[r²SCAN+U+rVV10] BaVS3 (barium vanadium trisulfide) (space group Cmcm): cell volume per atom = 23.8 Å³ per atom [measured: volume 21.73 Å³/atom (diffraction)]
[DFT-r2SCAN] ZnHfRuO6 (space group P6322): cell volume per atom = 11.3 Å³ per atom
[r²SCAN+rVV10] Tl2Sb2Te (space group R-3m): cell volume per atom = 32.8 Å³ per atom
[r²SCAN+rVV10] GeSb2S7 (space group P21): cell volume per atom = 26.2 Å³ per atom
[DFT-r2SCAN] Ba3Sc2GeV2AsO5 (space group I4mm): cell volume per atom = 18.1 Å³ per atom
[DFT-r2SCAN] FeNb5O14 (space group P-1): cell volume per atom = 13.6 Å³ per atom
[r²SCAN+U] Ni6FeO7 (space group Amm2): cell volume per atom = 9.3 Å³ per atom
[DFT-r2SCAN] Li2Zn3P2H2 (space group P3m1): cell volume per atom = 17.3 Å³ per atom
[r²SCAN+rVV10] Ni3PdSb3 (space group P-3m1): cell volume per atom = 16.7 Å³ per atom
[DFT-r2SCAN] Mo9Si (space group C2/m): cell volume per atom = 15.3 Å³ per atom
[DFT-r2SCAN] Cu3GaO3 (space group P1): cell volume per atom = 10.9 Å³ per atom
[DFT-r2SCAN] MgBe5P4 (space group P2/m): cell volume per atom = 13.8 Å³ per atom
[DFT-r2SCAN] FeIr5 (space group Cmmm): cell volume per atom = 13.9 Å³ per atom
[DFT-r2SCAN] C15 ScFe2: cell volume per atom = 14.5 Å³ per atom [measured: volume 14.53 Å³/atom (diffraction)]
[r²SCAN+U+rVV10] NiSn2O5 (space group Pmn21): cell volume per atom = 11.4 Å³ per atom
[r²SCAN+rVV10] AcSbS3 (space group P21/c): cell volume per atom = 25.9 Å³ per atom
[r²SCAN+rVV10] Re2BrCl7 (space group P21/c): cell volume per atom = 25.0 Å³ per atom
[DFT-r2SCAN] Tb2Tc2O7 (space group Fd-3m): cell volume per atom = 12.2 Å³ per atom
[DFT-PBEsol] MgSc2S4 (magnesium scandium sulfide) (space group C2/m): cell volume per atom = 18.5 Å³ per atom [measured: MgSc2S4 (Fd-3m): volume 21.43 Å³/atom (diffraction)]
[DFT-HSE06] KNaMoO4 (space group Pnma): cell volume per atom = 17.3 Å³ per atom
[r²SCAN+rVV10] ZrSn2O6 (space group P21/c): cell volume per atom = 11.9 Å³ per atom
[r²SCAN+rVV10] Co4Pd (space group R-3m): cell volume per atom = 11.6 Å³ per atom
[r²SCAN+rVV10] RuIrO5 (space group C2221): cell volume per atom = 10.4 Å³ per atom
[DFT-r2SCAN] Sr5Ga3TiNb3O18 (space group P3): cell volume per atom = 12.3 Å³ per atom
[DFT-r2SCAN] NaCdAs (space group P-62m): cell volume per atom = 22.2 Å³ per atom [measured: NaCdAs (Pnma): volume 22.71 Å³/atom (diffraction)]
[DFT-PBEsol] TiCr2Ga (space group Fm-3m): cell volume per atom = 13.4 Å³ per atom
[r²SCAN+U] ZrTiVO6 (space group Pca21): cell volume per atom = 10.5 Å³ per atom
[DFT-r2SCAN] BaZnSnSe4 (space group Fdd2): cell volume per atom = 30.6 Å³ per atom
[DFT-r2SCAN] SrAuP (space group P63/mmc): cell volume per atom = 23.1 Å³ per atom
[DFT-r2SCAN] SrZr(BO3)2 (space group R-3c): cell volume per atom = 12.3 Å³ per atom
[DFT-r2SCAN] NaMnCrTe3 (space group P-6c2): cell volume per atom = 25.6 Å³ per atom
[DFT-r2SCAN] Ag2CdGeO4 (space group C2/c): cell volume per atom = 13.3 Å³ per atom